DFT results

TiNbAlC [P63mc] was studied in revPBE, where its D(E) averaged from about 0.4 eV below to about 0.4 eV above EF equals 0.352 states/eV per atom.
Within AM05, CoWP [Pnma] (+1% uniaxial strain along [010]) is found to have a D(E) averaged from about 0.4 eV below to about 0.4 eV above EF of 0.601 states/eV per atom.
Within r²SCAN, Ta3Nb3C2N4 [Cm] (+2% biaxial strain in the (001) plane) is found to have a D(E) averaged from about 0.4 eV below to about 0.4 eV above EF of 0.326 states/eV per atom.
Within rev-vdW-DF2, ordered PdSe0.5S1.5 [Pc] (+1.6% biaxial strain in the (001) plane) is found to have a D(E) averaged from about 0.4 eV below to about 0.4 eV above EF of 0.173 states/eV per atom, a total energy per atom referenced to zero strain of 3.528 meV atom⁻¹ and a mean in-plane stress (negative in compression) of 1.874 GPa.
Within LDA, TiCoSi [Pnma] (-1.5% uniaxial strain along [010]) (remark: doubtful: the average over energy may be far from the value at the Fermi level itself, and can even change the other way) is found to have a D(E) averaged from about 0.4 eV below to about 0.4 eV above EF of 0.749 states/eV per atom.
ZnFeNiO4 [Imma] was studied in r²SCAN, where its D(E) averaged from about 0.4 eV below to about 0.4 eV above EF equals 0.375 states/eV per atom, its near-EF spin polarization equals -15.56 % and its largest atomic spin magnetic moment equals 2.625 μ_B.
Within rev-vdW-DF2, TaNb2MoCo8 [P-4m2] is found to have a D(E) averaged from about 0.4 eV below to about 0.4 eV above EF of 1.611 states/eV per atom, a near-EF spin polarization of -5.82 % and a largest atomic spin magnetic moment of 0.263 μ_B.
Within GGA-PBE, Ba3Ru2SnO9 [Cmmm] is found to have a D(E) averaged from about 0.4 eV below to about 0.4 eV above EF of 0.342 states/eV per atom and a near-EF spin polarization of -18.29 %.
MoSi7C8 [R3m] (+1% uniaxial strain along [0001]) was studied in LDA, where its D(E) averaged from about 0.4 eV below to about 0.4 eV above EF equals 0.123 states/eV per atom.
Within rSCAN, Ba3ZrTi2Se9 [P4mm] is found to have a D(E) averaged from about 0.4 eV below to about 0.4 eV above EF of 0.188 states/eV per atom.
Within GGA-PBE, RuCo2NiSi8 [Cm] is found to have a D(E) averaged from about 0.4 eV below to about 0.4 eV above EF of 0.364 states/eV per atom.
Zr10CrSb5 [I422] was studied in GGA-PBE, where its D(E) averaged from about 0.4 eV below to about 0.4 eV above EF equals 0.835 states/eV per atom.
Within PBE+D3(BJ), Sn2Mo2S7Se [P3m1] is found to have a D(E) averaged from about 0.4 eV below to about 0.4 eV above EF of 0.187 states/eV per atom.
PVO4 [Cmmm] (-1.2% biaxial strain in the (001) plane) was studied in GGA-PBEsol, where its D(E) averaged from about 0.4 eV below to about 0.4 eV above EF equals 0.345 states/eV per atom, its largest atomic spin magnetic moment equals 1.084 μ_B, its total energy per atom referenced to zero strain equals 4.074 meV atom⁻¹ and its mean in-plane stress (negative in compression) equals -6.629 GPa. As measured, PVO4 (Cmcm) has an ordered moment of 0.8 μB (for V, at 2 K, by neutron diffraction, on a powder).
Mo5B2Si [I4/mcm] was studied in AM05, where its D(E) averaged from about 0.4 eV below to about 0.4 eV above EF equals 0.614 states/eV per atom.
Cd3Sn5S8 [Fmm2] was studied in vdW-DF-C09 (remark: doubtful), where its D(E) averaged from about 0.4 eV below to about 0.4 eV above EF equals 0.150 states/eV per atom.